DFT-PBEsol gives the (001) surface of YZr4N4 (I4/m) (4.5 Å film) an electron work function of 2.48 eV.
DFT-HSE06 gives a Cuᵢ[0] center in Sc₅Y₃N₈ (C2/m) (32-atom cell) a calculated widest DOS gap near the Fermi level E_F of 0.729 eV and a calculated E_LUMO − E_HOMO of 0.000 eV.
HISS gives Rb₂HOBr(010) (P2₁/m) (8.8 Å film) an ionization potential of 6.45 eV.
PBEsol+DMFT predicts that a Co_Fe center in austenite (Fe) (3.7% Co) has a max. long-lived d moment (PM state) of 1.648 μB and a max. instantaneous d moment of 2.355 μB.
Experiment gives undoped ZnGeAs2 (chalcopyrite, I-42d) a band gap of 1.15 eV (at Γ). DD-r2SCANH gives W substituting for Ge in chalcopyrite ZnGeAs2 (I-42d) (1 in 10) a calculated widest DOS gap near the Fermi level E_F of 0.937 eV, a calculated E_LUMO − E_HOMO of 0.937 eV, a total spin moment per cell of 2 μB and a max. atomic spin moment m_s of 1.213 μB.
MACE-MPA-0 (machine-learned potential) gives SnZrHf (Pnma) a bulk modulus of 105 GPa.
DFT-PBEsol predicts that MnMgGe(100) (P4/nmm) (9.6 Å film) has a density of states within about 0.2 eV of the Fermi energy of 0.718 states/eV per atom, a spin polarization P close to the Fermi level of -13.44 % and a max. atomic spin moment m_s of 2.725 μB.
MACE-MPA-0 (machine-learned potential) predicts that AlNi₃Ru₂Si₄ (Cmmm) has a V/N of 11.9 Å3/atom.
HSE12s+SOC gives PdZr₂H₂ (I4/mmm) a calculated energy gap of 0.00 eV.
optB88-vdW predicts that L12 Ir₃Ta has a density of states within about 0.4 eV of the Fermi energy of 0.407 states/eV per atom.
DFT-r2SCAN predicts that the (101) surface of Nb5W4Mo (P4/mmm) (6.3 Å film) has an electron work function of 3.88 eV.
DFT-PBEsol gives ZnIrMg(110) (I4mm) (4.4 Å film) a surface energy per unit area of 1.47 J m⁻².
Experiment gives Co2TiSi (Fm-3m) a saturation moment per atom of 0.49 μB (L2_1 Heusler, 5 K, SQUID magnetometry). DFT-r2SCAN predicts that Heusler Co₂TiSi has a net magnetic moment μ of 0.50 μB/atom.
DFT-HSE06 gives CuPtRhNb(100) (I4̄m2) (7.8 Å film) (remark: doubtful: it includes the strain energy of another functional's geometry) a surface energy per unit area of 2.66 J m⁻².
DFT-HSE06 gives Hg₃STe₂(010) (Cmc2₁) (3.8 Å film) a calculated energy gap of 1.67 eV.
DFT (LDA) predicts that a Fe_Mn center in L12 Pt₃Mn (Pm3̄m) (1 in 8) (remark: doubtful) has a density of states within about 0.4 eV of the Fermi energy of 0.881 states/eV per atom.
DFT-PBEsol gives Li₂O(001) (P4₂/mnm) (13.8 Å film) an electron affinity of 1.79 eV.
HISS+SOC predicts that CdCu₂GeS₃Te(010) (Cm) (15.8 Å film) has a calculated energy gap of 2.30 eV.
DFT-r2SCAN predicts that a S_P center in Cu₃P (P6₃cm) (1 in 6) (remark: doubtful: this method may have relaxed the cell to another structure than the given one) has a substitution energy of 0.58 eV.
DFT-r2SCAN gives GaBaSbF(100) (P4/nmm) (9.6 Å film) an average nearest-neighbor distance of 2.637 Å, a separation of the film's two opposite outermost atomic planes of 7.497 Å and a minimum atomic pair distance r_min of 2.547 Å.
DFT-r2SCAN gives SnTi₂In₃O₆ (C2/m) a V/N of 14.6 Å3/atom.
DFT-HSE06 gives Co₆FeMn₅(010) (Cmmm) (6.0 Å film) a density of states within about 0.2 eV of the Fermi energy of 0.177 states/eV per atom, a spin polarization P close to the Fermi level of 44.99 % and a max. atomic spin moment m_s of 3.913 μB.
DFT-PBEsol gives the (11-20) surface of Mg4SeTe3 (R3m) (8.9 Å film) a surface energy per unit area of 0.36 J m⁻².
DFT-PBEsol gives a Sn_Ge center in PdBaSiGe₂ (I4mm) (1 in 10) a density of states within about 0.4 eV of the Fermi energy of 0.343 states/eV per atom.
PET-OMat-S (machine-learned potential) predicts that V₃P (I4̄) has a bulk modulus of 188 GPa.
DFT-r2SCAN gives TiZrB₄ (P6/mmm) a density of states within about 0.4 eV of the Fermi energy of 0.123 states/eV per atom.
DFT (LDA) gives the (100) surface of LaPd2SbP (P4/nmm) (4.5 Å film) a calculated energy gap of 0.00 eV.
HISS gives Ga3Bi (P4mm) (remark: doubtful) a density of states within about 0.4 eV of the Fermi energy of 0.399 states/eV per atom.
DFT-HSE06 gives InCu₂Pt₃(010) (Cmmm) (12.1 Å film) a density of states within about 0.2 eV of the Fermi energy of 0.272 states/eV per atom.
DFT-HSE06 gives AuPd (Pmma) a calculated energy gap of 0.00 eV.
optB88-vdW predicts that a neutral Mg-on-Ca antisite in CaMg2AsSb (P3m1) (45-atom cell, from the pure elements) (remark: doubtful: it includes the strain energy of another functional's geometry) has a defect formation enthalpy ΔH_f of 1.95 eV.
WC predicts that a Bi_Mg center in In₃TiMg₂S₈ (R3̄m) (1 in 4) (remark: doubtful: it includes the strain energy of another functional's geometry) has a substitution energy of 3.26 eV.